First-principles data

| Crystal | Symmetry | Case | Method | Remark | Result | measured |
|---|---|---|---|---|---|---|
| Ba1 N8 Si4 Sr3 | Cm, #8 | ε$_{biax}$ = +3% in the (001) plane | DFT-PBEsol | - | m$_e$* 0.39 m₀ | - |
| Rh1 Ru5 | P-3m1, #164 | ε$_{biax}$ = -2.4% in the (0001) plane | PET-OMat-S (machine-learned potential) | - | strain-induced change in total energy 32.17 meV/atom; average in-plane stress (σ$_{xx}$ + σ$_{yy}$)/2 (tensile > 0) -16.75 GPa | - |
| Cr3Si-type Nb$_3$Sb | - | - | DFT-r2SCAN | without LO-TO splitting | maximum zone-center phonon frequency (no LO-TO splitting) 240 cm⁻¹ | highest zone-centre phonon 257 cm⁻¹ (single crystal, 283 K, Raman scattering) |
| Cu1 W1 | P4/mmm, #123 | -3% biaxial (001) strain at constant perpendicular cell length | DFT-PBE | - | theoretical electronic band gap 0.00 eV | - |
| O6 Pb1 Sr1 Zr2 | Cm, #8 | - | MACE-MPA-0 (machine-learned potential) | without LO-TO splitting | maximum zone-center phonon frequency (no LO-TO splitting) 732 cm⁻¹ | - |
| Al3 Cu3 F6 N2 | P-4m2, #115 | at 2 GPa | DFT (LDA) | doubtful: the gap is so narrow that the bands may be crossed or inverted | theoretical electronic band gap 0.09 eV | - |
| MoW3S6Se2 | Cm | -1.6% uniaxial strain along [001] | PBE+D3(BJ) | doubtful | m$_e$* 0.51 m₀ | - |
| Ag1 As1 Cl1 In1 | I2$_1$2$_1$2$_1$, #24 | - | DFT-PBE | - | ΔH$_f$ -0.30 eV atom⁻¹ | - |
| Fe1 Mn2 Mo1 O6 | P1, #1 | - | DFT-r2SCAN | - | total magnetic moment per atom 0.40 Bohr magnetons per atom | - |
| Al1 Hf1 Lu1 O5 | Amm2, #38 | at 6 GPa | HSE06@PBE | - | theoretical direct band gap 5.752 eV | - |
| Ni3Cu3Sn2 | Pm | -2% uniaxial strain along [001] | MACE-MPA-0 (machine-learned potential) | - | atomic volume 13.5 Å3/atom | - |
| S1 Se1 Zn2 | R3m, #160 | at 2 GPa | SevenNet-l3i5+D3(BJ) (machine-learned potential) | - | atomic volume 20.6 Å3/atom | - |
| Ir1 Ni3 Ru4 | Fmm2, #42 | - | DFT-r2SCAN | - | atomic volume 12.7 Å3/atom | - |
| Ge6 Si3 Sn5 | R3m, #160 | -1.5% biaxial (0001) strain at constant perpendicular cell length | GFN1-xTB (tight binding) | - | strain-induced change in total energy 5.573 meV/atom; average in-plane stress (σ$_{xx}$ + σ$_{yy}$)/2 (tensile > 0) -2.350 GPa | - |
| HfTi2VO8 | Cm | - | PBE0 | - | largest atomic spin magnetic moment 1.005 μB | - |
| AlB4N5 | R3m | - | GFN1-xTB (tight binding) | - | theoretical electronic band gap 1.05 eV | - |
| Be3 O3 Se1 Zn1 | Pm, #6 | - | DFT-PBEsol | - | atomic volume 10.9 Å3/atom | - |
| Ge1 N4 Si1 Sn1 | Pm, #6 | +2% biaxial (001) strain at constant perpendicular cell length | DFT-PBE | - | average in-plane stress (σ$_{xx}$ + σ$_{yy}$)/2 (tensile > 0) 6.818 GPa | - |
| ZrVSiGe | Pm | - | PET-MAD-S 1.6 (machine-learned potential) | - | lowest ω$_{opt}$(Γ) (< 0 if imaginary) 118.2 cm⁻¹ | - |
| F2 H1 P1 | P2$_1$2$_1$2$_1$, #19 | ε$_{biax}$ = -1% in the (001) plane | PBE0@PBE | - | theoretical electronic band gap 4.84 eV | - |
| SbFeSe3 | R3 | +0.8% uniaxial strain along [11-20] | SevenNet-0 (machine-learned potential) | - | strain-induced change in total energy 0.233 meV/atom; applied uniaxial stress (σ > 0 for tension) 0.435 GPa | - |
| Al1 Ga3 In1 Sb5 | Imm2, #44 | - | SevenNet-0 (machine-learned potential) | - | Debye temperature from elastic wave velocities 181.5 K | - |
| Pd | Fm-3m | - | optB88-vdW | - | DOS near E$_F$ (about ±0.2 eV) 2.227 states/eV per atom; average Fermi velocity 2.683 10⁵ m/s; modulus of rigidity (Hill average) 40.12 GPa; Young's modulus E in the Hill approximation 111.6 GPa; stiffness matrix element C11 195.7 GPa; stiffness matrix element C12 158.0 GPa | shear modulus 43 GPa (polycrystal), Young's modulus 124 GPa (298 K), C11 222.13 GPa (single crystal, 293 K, ultrasonic), C12 176 GPa (single crystal, 300 K) |
| O2 Pb1 S1 Ti1 | Pmm2, #25 | at 6 GPa | LAK | - | atomic volume 15.7 Å3/atom | - |